When ScKSiO4 (P6_3) is calculated with GGA-PBEsol, the theoretical energy band gap is 4.3 eV.
We ran GGA-PBE on PbBa2P2 (P-4m2) and found that its theoretical energy band gap is 0.0 eV.
When CdCl2 (Pnnm) is calculated with PBEsol+D3(BJ), the theoretical energy band gap is 2.4 eV. Measurements on CdCl2 (R-3m) find a band gap of 6.4 eV (single crystal, near-normal-incidence reflectance).
When WMo3 (P4/mmm) (-0.75% biaxial strain in the (001) plane) is calculated with GGA-PBEsol, the theoretical energy band gap is 0.0 eV.
We ran PBE+D3(BJ) on VReS2Te2 (Pm) and found that its theoretical energy band gap is 0.0 eV.
We ran GW (G0W0@PBE) on rutile TiO2 (P4_2/mnm) and found that its theoretical energy band gap is 3.1 eV. As measured, it has a band gap of 3.05 eV (rutile, 298 K).
When Ti2ZrPb3O9 (Pmm2) (under biaxial strain of +0.5% in the (001) plane) is calculated with LDA, the theoretical energy band gap is 2.0 eV.
We ran r²SCAN+rVV10 on Pt2TiSe6 (P-3m1) and found that its theoretical energy band gap is 0.0 eV.
When In2Cu3Ag (Amm2) (under biaxial strain of +2.4% in the (001) plane) is calculated with PW91, the theoretical energy band gap is 0.0 eV.
We ran HSE06@PBE on InAlPAs (Pmm2) and found that its theoretical energy band gap is 1.8 eV.
We ran PW91 on ordered In2S1.5Se1.5 (P2/m) and found that its theoretical energy band gap is 0.2 eV.
When ScInN2 (Pmmn) is calculated with HSE03, the theoretical energy band gap is 2.5 eV.
When ordered Hf0.5Ti0.5Se2 (P-4m2) is calculated with rSCAN, the theoretical energy band gap is 0.2 eV.
When ordered Ge0.25Si0.75O2 (C2/m) is calculated with GW (G0W0@PBEsol), the theoretical energy band gap is 6.8 eV.
We ran HSE06@PBE on ordered In0.5Al0.5N (R-3m) (under biaxial strain of -0.5% in the (0001) plane) and found that its theoretical energy band gap is 3.1 eV. Experimentally, In0.5Al0.5N (alloy, wurtzite, P63mc) has an optical gap of 2.56 eV (film, sputtered on sapphire, degenerate n-type 10^20-10^21 cm-3, Burstein-Moss shifted).
When Ga3Li (Pm-3m) (in the LiAl3 lattice) is calculated with LDA (VWN), the theoretical energy band gap is 0.0 eV.
We ran GW (G0W0@PBE) on Al2ScLaO6 (R3) and found that its theoretical energy band gap is 7.1 eV.
We ran r²SCAN on tetragonal InTlTe2 and found that its theoretical energy band gap is 0.9 eV. Experiment gives it a band gap of 0.86 eV (indirect).
We ran WC on In4La3Ca (I4mm) and found that its theoretical energy band gap is 0.0 eV.
We ran r²SCAN on cubic BaZrO3 (Pm-3m) (started as Pm-3m) and found that its theoretical energy band gap is 3.7 eV. Experiment gives it a band gap of 4.76 eV (cubic perovskite, UV-visible transmittance).
When γ-InSe (-1% strain applied along the [0001] axis) is calculated with HSE06@PBE, the theoretical energy band gap is 0.8 eV. In experiments on unstrained InSe (γ, R3m), the band gap is 1.25 eV (single crystal, 298 K, PL peak energy, exfoliated multilayer flake about 20 nm thick, photoluminescence).
We ran GGA-PBE on Te2MoO9 (Cmmm) (in the W2MoO9 lattice) and found that its theoretical energy band gap is 0.0 eV.
We ran r²SCAN on w-BN (+0.5% strain applied along the [0001] axis) and found that its theoretical energy band gap is 5.7 eV. Experimentally, unstrained BN (phase not stated) has a band gap of 6.4 eV (300 K, indirect).
We ran HSEsol on GaInO3 (R32) and found that its theoretical energy band gap is 2.9 eV. Measurements on GaInO3 (β-Ga2O3 type, C2/m) find a band gap of 3.3 eV (approximate).
We ran LDA on Sn3La2Na2O10 (I4/mmm) and found that its theoretical energy band gap is 1.4 eV.
When MoTa2HfC4 (R3m) is calculated with rVV10, the theoretical energy band gap is 0.0 eV.
We ran GGA-PBEsol on SnCu3 (P6_3/mmc) (under biaxial strain of -1% in the (0001) plane) and found that its theoretical energy band gap is 0.0 eV. As measured, unstrained SnCu3 (Cmcm) has a band gap of 0 eV (metallic, no gap).
We ran PBE0@PBE on Ge2Y2Te5 (P-3m1) (-1% strain applied along the [1-100] axis) and found that its theoretical energy band gap is 1.9 eV.
When MgZn2O3 (P-3m1) (+4.5% biaxial strain in the (0001) plane) is calculated with GGA-PBE, the theoretical energy band gap is 1.6 eV. In the lab, MgZn2O3 (alloy, P63mc) shows a band gap of 3.99 eV (film, optical transmission).
When half-Heusler TiCoAs (F-43m) (at 10 GPa) is calculated with GGA-PBE, the theoretical energy band gap is 1.4 eV.
We ran HSE06 on beta-quartz GeO2 (P6_222) and found that its theoretical energy band gap is 5.2 eV. When GeO2 (rutile, P42/mnm) is measured, the band gap is 4.6 eV.
When Ge2Sc2STe4 (Cm) is calculated with HSE03, the theoretical energy band gap is 1.3 eV.